First-principles data

Task: estimate the r²SCAN result for trigonal CsCu3O2 (P-3m1, trigonal).
Answer: volume per atom 21 A^3/atom
When it is measured, the volume is 21.65 Å³/atom (diffraction).

Q: What does PBEsol give for tetragonal B2Cr5Si (I4/mcm, tetragonal)?
A: The volume per atom is 10 A^3/atom.

Task: estimate the r²SCAN+rVV10 result for orthorhombic ScTe2 (Immm, orthorhombic).
Answer: volume per atom 27 A^3/atom

Q: What does r²SCAN+D4 give for trigonal Cd4H2O5 (P-3m1, trigonal)?
A: The volume per atom is 11 A^3/atom.

Task: estimate the r²SCAN result for Hf2Te (C2/m).
Answer: volume per atom 24 A^3/atom

Task: estimate the r²SCAN+rVV10 result for orthorhombic CoFeHo (Imma, orthorhombic).
Answer: volume per atom 16 A^3/atom

Task: estimate the r²SCAN result for orthorhombic Ga9Lu3Pt2 (Imm2, orthorhombic).
Answer: volume per atom 18 A^3/atom

Q: What does r²SCAN give for Sr2PtGa (Amm2)?
A: The volume per atom is 29 A^3/atom.

Q: What does r²SCAN+rVV10 give for orthorhombic Li2O6SnTe (Pnn2, orthorhombic)?
A: The volume per atom is 11 A^3/atom.
When it is measured, the volume is 10.89 Å³/atom (diffraction).

Q: What does r²SCAN+U give for monoclinic Mn2O8Ti3 (C2/m, monoclinic)?
A: The volume per atom is 11 A^3/atom.

Task: estimate the r²SCAN result for matlockite lead chlorofluoride.
Answer: volume per atom 20 A^3/atom
Experiment gives it a volume of 20.32 Å³/atom (diffraction).

Task: estimate the r²SCAN result for AgBTeS (Cc).
Answer: volume per atom 20 A^3/atom